{"compound": "ordered Cd0.5Zn0.5S0.2Te0.8", "space_group": "#8", "method": "DFT-PBEsol", "energy of formation [eV/atom]": -0.40}
{"compound": "Mg4ZnO5", "space_group": "I4/m", "method": "PBE+D3(BJ)", "remark": "doubtful: it includes the strain energy of another functional's geometry", "energy of formation [eV/atom]": -2.57}
{"compound": "ordered In0.5Ga0.5S", "space_group": "#160", "method": "PET-OMAD-S+D3(BJ) (machine-learned potential)", "energy of formation [eV/atom]": -0.63}
{"compound": "Sr3Ti2NbO9", "space_group": "P4/mmm", "method": "DFT (LDA)", "energy of formation [eV/atom]": -3.70}
{"compound": "V3Cr6Co3C2", "space_group": "Imm2", "method": "DFT-PBE", "energy of formation [eV/atom]": -0.01}
{"compound": "GeSSe", "space_group": "#156", "method": "PBE+D3(BJ)", "energy of formation [eV/atom]": -0.25}
{"compound": "ordered Rb0.5Li0.5BiO3", "space_group": "#155", "method": "SevenNet-0+D3(BJ) (machine-learned potential)", "energy of formation [eV/atom]": -1.15}
{"compound": "Li4Au2GaPb", "space_group": "R3m", "method": "DFT-r2SCAN", "remark": "doubtful: it includes the strain energy of another functional's geometry", "energy of formation [eV/atom]": -0.48}
{"compound": "KCs3BrICl2", "space_group": "P4/mmm", "method": "DFT (LDA)", "energy of formation [eV/atom]": -2.23}
{"compound": "ordered YSc0.5In0.5N2", "space_group": "#166", "method": "MACE-MPA-0 (machine-learned potential)", "energy of formation [eV/atom]": -1.26}
{"compound": "WSTe", "space_group": "#6", "method": "DFT-r2SCAN", "remark": "doubtful: it includes the strain energy of another functional's geometry", "energy of formation [eV/atom]": -0.44}
{"compound": "La2NiIn5Ga5", "space_group": "#119", "method": "AM05", "remark": "doubtful: it includes the strain energy of another functional's geometry", "energy of formation [eV/atom]": -0.30}
{"compound": "ZrSiO4", "space_group": "#216", "method": "DFT-PBE", "remark": "doubtful: it includes the strain energy of another functional's geometry", "energy of formation [eV/atom]": -3.00, "experiment": "ZrSiO4 (phase not stated): formation enthalpy -2033.4 kJ/mol (298 K)"}
{"compound": "Li2CdSnGe2", "space_group": "#160", "method": "DFT-r2SCAN", "remark": "doubtful: it includes the strain energy of another functional's geometry", "energy of formation [eV/atom]": -0.22}
{"compound": "HfCr4C5", "space_group": "#166", "method": "DFT-PBEsol", "energy of formation [eV/atom]": -0.07}
{"compound": "PtBi2", "space_group": "#157", "method": "SevenNet-l3i5 (machine-learned potential)", "energy of formation [eV/atom]": -0.24}
{"compound": "HfZrS4", "space_group": "Cmmm", "method": "DFT-PBEsol", "energy of formation [eV/atom]": -1.50}
{"compound": "CaF2", "space_group": "#123", "method": "PBE+D3(BJ)", "remark": "doubtful: it includes the strain energy of another functional's geometry", "energy of formation [eV/atom]": -3.76, "experiment": "CaF2 (Fm-3m): formation enthalpy -1220 kJ/mol (298 K)"}
{"compound": "Hf3ZrS5Se3", "space_group": "Pm", "method": "PBE+D3(BJ)", "energy of formation [eV/atom]": -1.56}
{"compound": "PbSi3C2Ge2", "space_group": "#38", "method": "DFT-r2SCAN", "energy of formation [eV/atom]": 0.50}
{"compound": "ordered GaP0.25As0.75", "space_group": "#6", "method": "TPSS", "energy of formation [eV/atom]": -0.34}
{"compound": "Co3Ag3Ga2", "space_group": "Pmmm", "method": "MACE-MPA-0 (machine-learned potential)", "energy of formation [eV/atom]": 0.15}
{"compound": "Ag3Cu2NiSn2", "space_group": "Pmm2", "method": "PET-OMat-S (machine-learned potential)", "energy of formation [eV/atom]": 0.04}
{"compound": "SiSe2", "space_group": "P6222", "method": "DFT-PBEsol", "energy of formation [eV/atom]": -0.16, "experiment": "SiSe2 (phase not stated): formation enthalpy -177.6 kJ/mol (single crystal, 298.15 K, fluorine combustion calorimetry)"}
{"compound": "CuAg2AuSn2", "space_group": "#164", "method": "DFT-r2SCAN", "remark": "doubtful: it includes the strain energy of another functional's geometry", "energy of formation [eV/atom]": 0.17}
{"compound": "BaSi2", "space_group": "#191", "method": "PW91", "energy of formation [eV/atom]": -0.34, "experiment": "BaSi2 (Pnma): formation enthalpy -140 kJ/mol (powder, Knudsen effusion vapour pressures)"}
{"compound": "ordered Hf0.25Zr0.25Ti0.5O2", "space_group": "#8", "method": "MACE-MPA-0 (machine-learned potential)", "energy of formation [eV/atom]": -3.39}
{"compound": "ZrCd", "space_group": "P4/nmm", "method": "MACE-MPA-0 (machine-learned potential)", "energy of formation [eV/atom]": -0.13}
{"compound": "IrSi", "space_group": "#198", "method": "MS2", "remark": "doubtful: it includes the strain energy of another functional's geometry", "energy of formation [eV/atom]": -0.44, "experiment": "IrSi (Pnma): formation enthalpy -129 kJ/mol"}
{"compound": "SnSi2Ge3", "space_group": "#119", "method": "DFT-r2SCAN", "remark": "doubtful: it includes the strain energy of another functional's geometry", "energy of formation [eV/atom]": 0.07}
{"compound": "2H-WTe2", "space_group": "P63/mmc", "method": "PET-OMAD-S (machine-learned potential)", "remark": "doubtful: it includes the strain energy of another functional's geometry", "energy of formation [eV/atom]": -0.05, "experiment": "WTe2 (Pmn21): formation enthalpy -38 kJ/mol (single crystal, 298.15 K, fluorine combustion calorimetry)"}
{"compound": "SnSi6C7", "space_group": "#160", "method": "LAK", "remark": "doubtful: it includes the strain energy of another functional's geometry", "energy of formation [eV/atom]": -0.04}